Simulation summary

At the rVV10 level, CuAu-ordered AlCuSe2 shows a volume of 22.0 Å³ per atom. Experiment gives AlCuSe2 (I-42d) a volume of 21.54 Å³/atom (diffraction).

At the LDA level, SnIrCa (P4/nmm) (biaxially strained by +3% in the (001) plane) shows a calculated band gap of 0.00 eV.

At the HISS level, A15 V3Pt (Pm-3n) (-1.5% uniaxial strain along [110]) shows a volume of 13.4 Å³ per atom. In the lab, unstrained V3Pt (Pm-3n) shows a volume of 13.89 Å³/atom (diffraction).

At the PET-MAD-S 1.6 (machine-learned potential) level, InCaSiH (P3m1) (remark: without LO-TO splitting) shows a highest zone-center phonon of 1161 cm⁻¹.